DFT results

At the revPBE0 level, In3GaTe10 (space group Cm, no. 8) shows a theoretical electronic band gap of 1.95 eV. According to RS-DDH, YLuSi2O7 (space group C2, no. 5) has a theoretical electronic band gap of 7.95 eV. At the PBEsol level, Ga2TeSSe (space group Cc, no. 9) shows an electron effective mass m* of 0.57 m₀. At the PBEsol level, TiNi5P (space group P4/mmm, no. 123) shows a frequency of the lowest Γ-point optical mode (negative values denote imaginary frequencies) of 160.5 cm^-1. According to HSE06, Cs2AcLaSeS3 (space group Pm) has an average volume per atom of 34.8 Å3/atom. According to r2SCAN+rVV10, CrPdNi4 (space group F-43m) (remark: not the ground state; doubtful: it includes the strain energy of another functional's geometry) has a formation energy from the elements of 0.08 eV atom⁻¹. According to PBEsol, Sn2Si3C3 (space group Pm) has a formation energy from the elements of 0.33 eV atom⁻¹. According to HSE06, LuAl2Si2 (space group P-3m1, no. 164) ((0001) in-plane biaxial strain of +1.6%) has an average volume per atom of 19.8 Å3/atom. At the PET-OMat-S (machine-learned potential) level, Pd2Tl3 (space group P-3m1) shows an isotropic shear modulus μ (Hill approximation) of 14.47 GPa, a Hill-averaged Young's modulus of 40.25 GPa, a single-crystal elastic constant C11 of 77.05 GPa, a single-crystal elastic constant C12 of 57.55 GPa, a single-crystal elastic constant C13 of 44.92 GPa and a single-crystal elastic constant C33 of 107.6 GPa. According to r2SCAN+D3(BJ)-ATM, YCuOTe (space group P4/nmm) has a static dielectric constant ε_0 of 17.6. According to PBEsol, Y2O2ClI (space group P4mm, no. 99) has a frequency of the lowest Γ-point optical mode (negative values denote imaginary frequencies) of 67.26 cm^-1, a relative permittivity ε_r (electronic contribution, averaged over directions) of 4.555, a κ_l,avg (300 K) of 3.114 W m-1 K-1, a lattice thermal conductivity perpendicular to the c axis at 300 K of 4.470 W m-1 K-1, a κ_L,c(300 K) of 0.404 W m-1 K-1 and a κ_l,avg (300 K, no isotope scattering) of 3.122 W m-1 K-1. According to AK13, cubic perovskite rubidium magnesium chloride ((110) in-plane biaxial strain of +1%) has a relative permittivity ε_r (electronic contribution, averaged over directions) of 2.366 and a mean long-wavelength refractive index of 1.538. At the PET-OMat-S+D3(BJ) (machine-learned potential) level, InGa5Sb5As (space group P3m1, no. 156) shows an average volume per atom of 28.8 Å3/atom. According to DSH, calcium peroxide (space group Pna21, no. 33) has a theoretical electronic band gap of 8.20 eV. At the PBEsol level, Cd4HgSeTe4 (space group I-4m2, no. 119) shows an average volume per atom of 33.0 Å3/atom. At the PBEsol level, Cu2ZnSnS4 (space group P-42m) (-3.6% biaxial strain in the (001) plane) (remark: without LO-TO splitting) shows a highest Γ-point phonon frequency of 339 cm^-1. Experimentally, unstrained Cu2ZnSnS4 (I-4) has a highest zone-centre phonon of 352 cm⁻¹ (single crystal, polarised Raman scattering).